| Crystal | Symmetry | Case | Method | Computed minimum vertical band gap [eV] | experimental value |
|---|---|---|---|---|---|
| HfZr2SnS8 | Cm | 2D form, 2 layers | LDA | 1.086 | - |
| alpha-quartz SiO2(0001) slab | P3_221 | 5.5 Å film | PBE0@PBE | 6.385 | bulk SiO2 (P42/mnm): optical gap = 8.75 eV (single crystal, 290 K, optical absorption threshold) |